Computed values

Formula & Space group & System & Theory & Result & lab value \\
\hline
Pt$_7$Sc$_3$Si$_4$ & #2 & Sc-site Hf (HfSc) (16-fold site), 1-in-6 replacement & HSE06 hybrid DFT & density of states within about 0.4 eV of the Fermi level 0.312 states/eV per atom & - \\
NTi$_4$ & #65 & N-site C (CN), 1-in-6 replacement & r2SCAN meta-GGA & density of states within about 0.4 eV of the Fermi level 0.791 states/eV per atom & - \\
(110) LiMgN surface & #216 & film thickness 3.5 Å & GW (G0W0 from r2SCAN) & theoretical band gap 2.57 eV & bulk LiMgN (alloy, Fm-3m): band gap = 3.3 eV \\
(100) GaNSr surface & #129 & film thickness 9.4 Å & DFT (PBEsol) & surface energy 1.02 J/m2 & - \\